Calculated properties

| Crystal | Symmetry | System | observed | Theory | Volume [Å³/atom] |
|---|---|---|---|---|---|
| Na3TaF8 | C2/c | pressure: 2 GPa | Na3TaF8 (C2/c) at ambient pressure: volume 12.28 Å³/atom (153 K, diffraction) | GGA-PBEsol | 11.9 |
| FrKMnF5 | Pmmm | - | - | r2SCAN meta-GGA | 19.8 |